We ran PBEsol on MgB2GeO6 (R-3) (+4.5% biaxial strain in the (11-20) plane, other dimensions held) and found that its lowest optical phonon frequency at Γ (imaginary shown as negative) is 189.3 cm-1, its mean high-frequency relative permittivity is 3.433 and its directionally averaged long-wavelength refractive index is 1.853.

We ran PBEsol on Ti4NiPd (Cmmm) (with the lattice vectors of Ti4PdAu) and found that its lowest optical phonon frequency at Γ (imaginary shown as negative) is -47.75 cm-1.

When CsLuS2 (P63/mmc) is calculated with r²SCAN, the lowest optical phonon frequency at Γ (imaginary shown as negative) is 35.30 cm-1, the mean high-frequency relative permittivity is 4.715, the directionally averaged long-wavelength refractive index is 2.171 and the ne − no is -0.118.

We ran PBEsol on SrSnS2 (P4/mmm) (on the lattice of CaSnS2) and found that its lowest optical phonon frequency at Γ (imaginary shown as negative) is -57.93 cm-1.

We ran CHGNet 0.3.0 (machine-learned potential) on SrAg5 (P6/mmm) (biaxial ε∥ = +3%, (11-20) plane) and found that its lowest optical phonon frequency at Γ (imaginary shown as negative) is 17.32 cm-1.

When anti-NiAs-type NbN (-1.5% [1-100] uniaxial strain) is calculated with r²SCAN, the lowest optical phonon frequency at Γ (imaginary shown as negative) is 175.4 cm-1.

When Sn2Ge2STe3 (R3m) (+1.5% biaxial strain in the (0001) plane) is calculated with r²SCAN, the lowest optical phonon frequency at Γ (imaginary shown as negative) is 35.66 cm-1.

When AlGaSe5 (I-4) is calculated with MACE-MPA-0 (machine-learned potential), the lowest optical phonon frequency at Γ (imaginary shown as negative) is -42.14 cm-1.

We ran HSE06 on MgZr3 (I4/mmm) (biaxial ε∥ = -0.75%, (001) plane) and found that its lowest optical phonon frequency at Γ (imaginary shown as negative) is 75.98 cm-1.

We ran rVV10 on MoVS4 (P2/m) and found that its lowest optical phonon frequency at Γ (imaginary shown as negative) is 57.12 cm-1.

We ran PBEsol on B4AlN2As3 (R3m) and found that its lowest optical phonon frequency at Γ (imaginary shown as negative) is -49.67 cm-1.

We ran optPBE-vdW on KH4WNS4 (I-4) and found that its lowest optical phonon frequency at Γ (imaginary shown as negative) is 42.51 cm-1.

When ZnAl2O4 spinel (Fd-3m) (biaxial ε∥ = -1.5%, (001) plane) is calculated with PBEsol, the lowest optical phonon frequency at Γ (imaginary shown as negative) is 189.7 cm-1, the Tr(κL)/3 at 300 K is 30.89 W/mK, the 300 K lattice thermal conductivity (LTC) transverse to the c axis is 30.86 W/mK, the c-axis lattice thermal conductivity at 300 K is 30.94 W/mK and the isotopically pure lattice thermal conductivity κ_pure at 300 K, averaged over x, y and z is 31.80 W/mK. As measured, unstrained ZnAl2O4 (Fd-3m) has a thermal conductivity of 27.3 W/(m K) (ceramic, 97.0% dense, xenon flash).

When Y2In2Se5S (Cm) (-1.5% uniaxial strain along [001]) is calculated with PET-OMat-S+D3(BJ) (machine-learned potential), the lowest optical phonon frequency at Γ (imaginary shown as negative) is 30.11 cm-1.

When Sr2RuZnO6 (C2/m) is calculated with r²SCAN, the lowest optical phonon frequency at Γ (imaginary shown as negative) is 53.14 cm-1.

When Sr2Cu3Sn (R-3m) is calculated with PBEsol, the lowest optical phonon frequency at Γ (imaginary shown as negative) is -32.64 cm-1.

When SC16 GaAs (Pa-3) (+1% [001] uniaxial strain) is calculated with r²SCAN, the lowest optical phonon frequency at Γ (imaginary shown as negative) is 71.25 cm-1.

We ran HISS on MnCo2Ge (Fm-3m) (under 7.5 GPa pressure) (remark: doubtful: the run may have ended in a false, metastable or unconverged electronic or spin state) and found that its lowest optical phonon frequency at Γ (imaginary shown as negative) is 222.3 cm-1.

We ran PET-OMat-S (machine-learned potential) on Ba2Ir2CoRhB4 (C222) and found that its lowest optical phonon frequency at Γ (imaginary shown as negative) is 66.29 cm-1.

We ran SevenNet-0 (machine-learned potential) on Pb2ZrHfO6 (R3m) and found that its lowest optical phonon frequency at Γ (imaginary shown as negative) is -74.23 cm-1.

When Al2PAsO8 (Cmmm) (strained +2.4% in shear between [001] and [100]) is calculated with PBEsol, the lowest optical phonon frequency at Γ (imaginary shown as negative) is 176.1 cm-1.

We ran PBEsol on 3R-CuAlO2 (biaxial ε∥ = +1%, (10-10) plane) and found that its lowest optical phonon frequency at Γ (imaginary shown as negative) is 152.7 cm-1, its mean high-frequency relative permittivity is 5.656 and its directionally averaged long-wavelength refractive index is 2.378. When unstrained CuAlO2 (R-3m) is measured, the electronic permittivity is 5.1 (single crystal, in the basal plane, fit to refractive-index dispersion from interference fringes).

When MgHgSe2 (Pmn21) is calculated with PBEsol, the lowest optical phonon frequency at Γ (imaginary shown as negative) is 20.80 cm-1.

When Ba2V3O9 (P21) (+0.75% [001] uniaxial strain) is calculated with PBEsol, the lowest optical phonon frequency at Γ (imaginary shown as negative) is 50.71 cm-1.

We ran PBEsol on Fe2BiSbO8 (Immm) (+0.8% uniaxial strain along [100]) and found that its lowest optical phonon frequency at Γ (imaginary shown as negative) is 28.27 cm-1.

We ran HSE03 on Pb2SiGe3 (P3m1) and found that its lowest optical phonon frequency at Γ (imaginary shown as negative) is 30.98 cm-1.

We ran PBEsol on KHI2 (I4/mcm) (+3% equibiaxial strain in (001), other strain components zero) and found that its lowest optical phonon frequency at Γ (imaginary shown as negative) is 24.29 cm-1, its mean high-frequency relative permittivity is 3.490, its directionally averaged long-wavelength refractive index is 1.868 and its ne − no is -0.282.